Ta3NbC4 [Cmmm] by DFT-PBEsol (remark: without LO-TO splitting) => top zone-centre optical mode 684 cm⁻¹
AlB2-type MoB2, -1% biaxial strain in the (0001) plane by DFT-PBEsol (remark: without LO-TO splitting) => top zone-centre optical mode 909 cm⁻¹
Ba2ZnS3 [P-6] by SevenNet-0 (machine-learned potential) (remark: without LO-TO splitting) => top zone-centre optical mode 302 cm⁻¹
GeSSe, freestanding sheet by PET-OMAD-S (machine-learned potential) (remark: without LO-TO splitting) => top zone-centre optical mode 363 cm⁻¹
Ge3Si [C2/m], +3% uniaxial strain along [001] by Tersoff (force field) (remark: without LO-TO splitting) => top zone-centre optical mode 484 cm⁻¹
InGaP2 [Pmn2_1], -0.75% biaxial strain in the (001) plane by DFT-PBE (remark: without LO-TO splitting) => top zone-centre optical mode 355 cm⁻¹; vs expt.: unstrained InGaP2 (alloy, F-43m): highest zone-centre phonon = 372 cm⁻¹ (infrared transmission)
Sn2Ge3Si3 [P3m1], at 8 GPa by PET-OMAD-S (machine-learned potential) (remark: without LO-TO splitting) => top zone-centre optical mode 495 cm⁻¹
2H-CuInO2 [P63/mmc], +3.6% biaxial strain in the (0001) plane, other dimensions held by DFT-PBE (remark: without LO-TO splitting) => top zone-centre optical mode 625 cm⁻¹; vs expt.: unstrained CuInO2 (3-layer polytype, R-3m): highest zone-centre phonon = 678 cm⁻¹ (powder, Raman)
BAlPSb [P3m1] by MACE-MPA-0 (machine-learned potential) (remark: without LO-TO splitting) => top zone-centre optical mode 452 cm⁻¹
Ga2NP [P-4m2], -2.4% uniaxial strain along [100] by DFT-PBE (remark: without LO-TO splitting) => top zone-centre optical mode 490 cm⁻¹
4H-ZnS, -2.25% biaxial strain in the (0001) plane, other dimensions held by DFT-PBEsol (remark: without LO-TO splitting) => top zone-centre optical mode 357 cm⁻¹; vs expt.: unstrained ZnS (F-43m): highest zone-centre phonon = 277 cm⁻¹ (Raman scattering at room temperature)
TiAlN2 [P4/mmm] by DFT-r2SCAN (remark: without LO-TO splitting) => top zone-centre optical mode 616 cm⁻¹
Hf2Zr3S10, freestanding sheet, +1.2% biaxial strain in its plane by DFT-r2SCAN (remark: without LO-TO splitting) => top zone-centre optical mode 335 cm⁻¹
LuIn3 [Pm-3m] by PET-OMAD-S (machine-learned potential) (remark: without LO-TO splitting) => top zone-centre optical mode 136 cm⁻¹
SnCl4 [P2/c] by PBE+D3(BJ) (remark: without LO-TO splitting) => top zone-centre optical mode 351 cm⁻¹
ZrW2 [Fd-3m], -3.6% biaxial strain in the (001) plane by DFT-r2SCAN (remark: without LO-TO splitting) => top zone-centre optical mode 280 cm⁻¹
2H-WSe2 [P63/mmc], +1.6% uniaxial strain along [1-100], other dimensions held by GFN1-xTB (tight binding) (remark: without LO-TO splitting) => top zone-centre optical mode 308 cm⁻¹; vs expt.: unstrained WSe2 (P63/mmc): highest zone-centre phonon = 310 cm⁻¹ (resonant Raman scattering)
MgCuO2 [P-6m2] by MACE-MPA-0 (machine-learned potential) (remark: without LO-TO splitting) => top zone-centre optical mode 496 cm⁻¹
RbLuSe2 [R-3m] by DFT-PBE (remark: without LO-TO splitting) => top zone-centre optical mode 168 cm⁻¹
ScIn2AlN4 [P-42m] by MACE-MPA-0+D3(BJ) (machine-learned potential) (remark: without LO-TO splitting) => top zone-centre optical mode 643 cm⁻¹
HfCo2 [Fd-3m] by DFT-PBEsol (remark: without LO-TO splitting) => top zone-centre optical mode 327 cm⁻¹
fluorite-type ScH2, +3% biaxial strain in the (001) plane by DFT-PBEsol (remark: without LO-TO splitting) => top zone-centre optical mode 1181 cm⁻¹
beta-ErH2 [Fm-3m] by SevenNet-l3i5 (machine-learned potential) (remark: without LO-TO splitting) => top zone-centre optical mode 1199 cm⁻¹
LaBiRu2O6 [R32] by MACE-MPA-0 (machine-learned potential) (remark: without LO-TO splitting) => top zone-centre optical mode 482 cm⁻¹